{"compound": "Cu3 K1 Ni3 O28 P8 Sc1", "space_group": "P1, triclinic", "method": "r²SCAN+U", "formation energy [eV per atom]": -2.2}
{"compound": "Ti4Cd3ZnB7", "space_group": "P-3m1", "method": "r2SCAN meta-GGA", "volume [Å³ per atom]": 12}
{"compound": "Bi1 Co1 Ge1 O5", "space_group": "Pbam, orthorhombic", "method": "r²SCAN+U", "shear modulus [GPa]": 86, "Young's modulus [GPa]": 222}
{"compound": "Zr4MoGe3", "space_group": "I4/mcm", "system": "(321) surface", "method": "DFT-LDA", "work function [eV]": 4.2}
{"compound": "Li6 O48 Sb17 Ta1", "space_group": "P1, triclinic", "method": "HSE06 hybrid DFT", "magnetic moment [μB per atom]": 0.0}
{"compound": "Co-Ir compound Co3Ir7", "space_group": "C2/m, monoclinic", "method": "r2SCAN meta-GGA", "volume [Å³ per atom]": 13}
{"compound": "L12 Ni3Pd", "space_group": "Pm-3m", "method": "r2SCAN meta-GGA", "largest atomic moment [μB]": 0.88, "magnetisation [T]": 0.67, "size of the spin polarisation at Fermi level [%]": 78, "lead of parallel spins over the best other order [meV per magnetic atom]": 89, "experiment": "Ni0.75Pd0.25 (alloy, Fm-3m): saturation moment per atom = 0.59 μB"}
{"compound": "N8 Na8 Sr1 W2 Zn1", "space_group": "C2, monoclinic", "method": "HSE06 hybrid DFT", "volume [Å³ per atom]": 15}
{"compound": "Na8Bi7SbO24", "space_group": "R3", "method": "HSE06 hybrid DFT", "magnetic moment [μB per atom]": 0.0}
{"compound": "C5 F3 Sc8", "space_group": "P-4m2, tetragonal", "method": "r2SCAN meta-GGA", "shear modulus [GPa]": 100, "Young's modulus [GPa]": 238}
{"compound": "O5 Si1 W1", "space_group": "P4/n, tetragonal", "method": "r²SCAN+U", "formation energy [eV per atom]": -2.6}
{"compound": "platinum copper germanide Pt14CuGe", "space_group": "C2/m, monoclinic", "system": "NM calculation", "method": "r2SCAN meta-GGA", "density [g/cm³]": 19.76, "cohesive energy [eV/atom]": 5.54, "states at Fermi level [per eV per atom]": 1.277}
{"compound": "nickel zinc silicide NiZnSi", "space_group": "F-43m, cubic", "system": "(111) facet, NM calculation", "method": "r2SCAN meta-GGA", "surface energy [J/m²]": 1.4}
{"compound": "Sc-Mg-Cu compound Sc3MgCu8", "space_group": "P3m1, trigonal", "system": "(10-13) facet", "method": "r2SCAN meta-GGA", "surface energy [J/m²]": 1.6}
{"compound": "La3 N11 Si6", "space_group": "P4bm, tetragonal", "method": "HSE06 hybrid DFT", "volume [Å³ per atom]": 13, "experiment": "volume = 12.59 Å³/atom (293 K, diffraction)"}
{"compound": "B1 C1 Re2", "space_group": "P-6m2, hexagonal", "method": "r2SCAN meta-GGA", "volume [Å³ per atom]": 10}